DFT results

At the r2SCAN meta-GGA level, SnFeLaBaO6 (Pc) (AFM, alternating (001) planes) shows a net magnetic moment of 0.00 μB/atom. At the DFT (PBEsol) level, Ga2CdHf (P4/mmm) (constrained to the HfZnGa2 lattice) shows a bulk modulus of 166 GPa. According to vdW-DF2, Ga2SiGeO6 (P31m) has a calculated band gap of 3.00 eV. At the EAM (force field) level, CuPt5 (P-62m) shows an elastic constant C44 of 46.29 GPa, a Poisson's ratio (Hill average) of 0.384, a longitudinal speed of sound in a polycrystal of 4.083 km/s, a transverse speed of sound in a polycrystal of 1.771 km/s and an elastic Debye temperature of 244.6 K. At the rVV10 level, Sn3CdO4 (I4mm) (under 4 GPa pressure) shows a volume of 16.4 Å³/atom. At the LAK level, tetragonal triuranium silicide shows a density of states within about 0.4 eV of the Fermi level of 1.907 states/eV per atom. At the HSE06 hybrid DFT level, Cu4AgDy (F-43m) (constrained to the UAgCu4 lattice) (remark: doubtful: the run may have ended in a false, metastable or unconverged electronic or spin state) shows a net magnetic moment of 0.81 μB/atom. When unstrained Cu4AgDy (AuBe5 type, F-43m) is measured, the saturation moment per atom is 1.47 μB (polycrystal, 4.2 K, extrapolated to infinite field, Faraday magnetization). According to GW (G0W0@r2SCAN), carbon diselenide (Pa-3) has a calculated band gap of 5.18 eV. According to rVV10, C6H4Br2O2Se (Pc) has a volume of 13.6 Å³/atom. In experiments on it, the volume is 13.96 Å³/atom (120 K, diffraction). According to HSE06 hybrid DFT, SnAlV4 (I422) has an elastic constant C33 of 298.2 GPa, an elastic constant C44 of 71.86 GPa, a Poisson's ratio (Hill average) of 0.337, a longitudinal speed of sound in a polycrystal of 5.654 km/s, a transverse speed of sound in a polycrystal of 2.801 km/s and an elastic Debye temperature of 374.5 K. At the DFT (PBEsol) level, RbCl (Fm-3m) (on the lattice of KCl) shows a mean electronic relative permittivity of 2.570, a long-wavelength refractive index (mean over directions) of 1.603 and a birefringence (extraordinary less ordinary index) of 0.000. Experiment gives unstrained RbCl (Fm-3m) a refractive index of 1.472 (long-wavelength limit, n infinity). Experiment gives unstrained RbCl (rock-salt, Fm-3m) an electronic permittivity of 2.19 (square of optical refractive index). According to r2SCAN+rVV10, ZrHfSe2Te2 (P2/m) (-1.5% uniaxial strain along [100]) has a longest distance from Zr to its first shell of neighbours of 2.894 Å and a mean transverse strain of 0.181 %. According to TPSS, Pt10Mn2AsP (I4/mmm) (ferromagnetic order) (remark: doubtful: it includes the strain energy of another functional's geometry) has a formation energy of -0.34 eV/atom. At the DFT-LDA level, ReTe2Cl12 (P-1) (uniaxial [001] strain of +2.4%) shows a net magnetic moment of 0.20 μB/atom. At the HSE06 hybrid DFT level, Ti2SrCaO6 (I-42m) (under 4 GPa pressure) shows a calculated band gap of 3.80 eV. According to r2SCAN meta-GGA, PbZn3Te4 (P-43m) (remark: doubtful: the gap is so narrow that the bands may be inverted) has a hole mass (harmonic mean over directions) of 0.515 m_e. According to DFT (PBEsol), TiMo2HfO8 (P2/m) has a volume of 11.3 Å³/atom. At the HLE17 level, Al3Ga2AsSb4 (Cm) shows a mean electron effective mass of 0.06 m_e. According to r2SCAN meta-GGA, MnWCaP2 (I-4m2) (remark: doubtful: it relaxed to a cell whose proportions differ from the given one's by over 8%) has a volume of 17.8 Å³/atom. According to HSE06 hybrid DFT, Sn2Pb4S3Se3 (Cm) (under biaxial strain of -1.5% in the (100) plane, other dimensions fixed) has a calculated smallest direct gap of 0.525 eV, an energy relative to the unstrained cell of 3.408 meV/atom and a mean in-plane stress, positive in tension of -1.297 GPa. At the PET-OMAD-S (machine-learned potential) level, Sn2Ge3Se2Te3 (C2/m) shows a lowest optical phonon at the zone centre (negative if imaginary) of -68.00 cm⁻¹. At the r2SCAN meta-GGA level, InCdAg3Au4 (P1) shows a volume of 18.1 Å³/atom. According to DFT (PBEsol), GeSi4C4Sn (I-4) (remark: without LO-TO splitting) has a highest zone-center phonon frequency of 761 cm-1. At the SCAN level, MoWNb (Cmme) (under 16 GPa pressure) (remark: doubtful: it includes the strain energy of another functional's geometry) shows an enthalpy relative to the C2/m structure of 10.79 meV/atom. According to r2SCAN meta-GGA, SrZrSb2 (R-3m) has a lattice constant a of 4.307 Å, a lattice constant c of 22.77 Å, a density of 5.753 g/cm³ and a mean distance to the nearest neighbour of 3.053 Å. According to HSE06 hybrid DFT, Cu3IrTa4 (Pmmm) (uniaxial [010] strain of +2.25%) has a volume of 15.2 Å³/atom. According to BEEF-vdW, C6H12Cl2HgN4Se3 (P-1) (remark: doubtful: it includes the strain energy of another functional's geometry) has a formation energy of -0.10 eV/atom. At the DFT (PBEsol) level, Ga2Co2Ge (P-3m1) (-2% equibiaxial strain in (0001)) shows a density of states within about 0.2 eV of the Fermi level of 0.610 states/eV per atom, an energy relative to the unstrained cell of 11.62 meV/atom and a mean in-plane stress, positive in tension of -6.939 GPa. According to PET-OMat-S (machine-learned potential), Pb4S3 (R-3m) has an elastic constant C44 of 18.29 GPa, a Poisson's ratio (Hill average) of 0.369, a longitudinal speed of sound in a polycrystal of 2.576 km/s, a transverse speed of sound in a polycrystal of 1.173 km/s and an elastic Debye temperature of 129.3 K. According to DFT (PBEsol), AlIn2Mn5 (I4/mmm) has a density of states within about 0.2 eV of the Fermi level of 0.809 states/eV per atom, a spin polarisation near the Fermi level of -4.99 %, a shear modulus (Hill average) of 68.54 GPa, a Young's modulus (Hill average) of 177.1 GPa, an elastic constant C11 of 219.4 GPa and an elastic constant C12 of 112.2 GPa. At the PET-MAD-S 1.6 (machine-learned potential) level, SnPb7Se8 (Fm-3m) (-1% equibiaxial strain in (001)) shows a volume of 28.8 Å³/atom. According to PBEsol+DMFT, CuPd5 (P-6m2) has a largest lasting moment of a d shell in the paramagnet of 0.147 μB, a largest instantaneous moment of a d shell of 0.734 μB and a mass enhancement of the quasiparticles of 1.242.